Simulation summary

1. NaGd(SO4)2·H2O (P3221): r2SCAN meta-GGA cell volume per atom 12 A^3/atom [measured: volume 11.64 Å³/atom (296 K, diffraction)]
2. triclinic Li2SeO3 (P-1): r2SCAN + SOC magnitude of the valence-band spin splitting 0.00 meV, coefficient α of the SOC-induced valence-band spin splitting 0.00 eV Å, spin-orbit-induced spin splitting in the conduction band 0.00 meV, SOC-induced spin-splitting parameter α (conduction band) 0.00 eV Å